Simulation summary

orthorhombic Nb$_3$Mo$_3$PtAl (Pmm2); DFT-PBEsol; K$_0$: 228 GPa
hexagonal SrAgP (P$\bar{6}$m2); DFT-PBEsol; K$_0$: 64 GPa
orthorhombic Lu$_3$TaN$_4$ (Cmmm); DFT-PBEsol; K$_0$: 229 GPa
cubic ScRuCoIn (F$\bar{4}$3m); DFT-HSE06; K$_0$: 157 GPa
trigonal YSc$_4$AlN$_6$ (P$\bar{3}$m1); PET-OMAD-S (machine-learned potential); K$_0$: 197 GPa
SrRuCdH6 (Cm); PET-OMAD-S+D3(BJ) (machine-learned potential); K$_0$: 55 GPa
rhombohedral SrRhF$_6$ (R$\bar{3}$); DFT-HSE06 (remark: doubtful: it relaxed to a cell whose proportions differ from the given one's by over 8%); K$_0$: 6 GPa
cubic ordered HgTe$_{0.75}$Se$_{0.25}$ (P$\bar{4}$3m); DFT-PBEsol; K$_0$: 44 GPa
trigonal HfMoGaC (P$\bar{3}$m1); PET-OMAD-S (machine-learned potential); K$_0$: 161 GPa
Ti3Mo2Cu (P4/mmm); EAM (force field); K$_0$: 146 GPa
monoclinic Rh$_3$Pd$_2$PtO$_6$ (C2/m); MACE-MPA-0 (machine-learned potential); K$_0$: 130 GPa
arsenopyrite (FeAsS), P = 1.5 GPa; PET-OMAD-S (machine-learned potential); K$_0$: 155 GPa [experimental value: FeAsS (P21/c): bulk modulus 123 GPa (powder, synchrotron X-ray diffraction in a diamond anvil cell to 28.2 GPa)]
monoclinic KBaBO$_3$ (C2/m); SevenNet-0 (machine-learned potential); K$_0$: 57 GPa
orthorhombic Zn$_6$STe$_5$ (C222); PET-OMAD-S (machine-learned potential); K$_0$: 52 GPa
monoclinic ordered K$_{0.25}$Na$_{0.25}$Li$_{0.5}$BeP (C2/m); DFT-PBEsol; K$_0$: 52 GPa
Ta2CSb (P63/mmc); DFT-PBEsol; K$_0$: 195 GPa
cubic Ba$_2$RhNbO$_6$ (Fm$\bar{3}$m); PET-OMAD-S (machine-learned potential); K$_0$: 172 GPa
monoclinic La$_2$Y$_2$GePTe$_2$ (P2/m); DFT-HSE06; K$_0$: 65 GPa
cubic ordered Mg$_{0.75}$Hg$_{0.25}$S (P$\bar{4}$3m); PET-OMAD-S (machine-learned potential); K$_0$: 57 GPa
monoclinic HfSnGe$_2$O$_8$ (Cm); DFT-PBEsol; K$_0$: 176 GPa
triclinic ordered Ta$_{0.5}$Nb$_{0.5}$As$_{1.25}$P$_{0.75}$ (P1); SevenNet-0 (machine-learned potential); K$_0$: 136 GPa
rhombohedral Nb$_2$Mo$_3$Al (R$\bar{3}$m); PET-OMat-S (machine-learned potential); K$_0$: 194 GPa
cubic ZrFeCo$_4$ (F$\bar{4}$3m); DFT-PBEsol; K$_0$: 203 GPa
monoclinic TaNbV$_3$ (Cm); PET-MAD-S 1.6 (machine-learned potential); K$_0$: 148 GPa